Simulation summary

Crystal	Space group	System	Theory	Result	experiment
ZrSiO4	R-3m	-	GGA-PBEsol	volume per atom 9.4 Å³ per atom	ZrSiO4 (I41/amd): volume = 10.94 Å³/atom (diffraction)
BiAgS<sub>2</sub>	No. 166	started as R-3m	GGA-PBEsol	calculated E<sub>g</sub> 0.34 eV	BiAgS2 (phase not stated): band gap = 0.9 eV (reflectivity)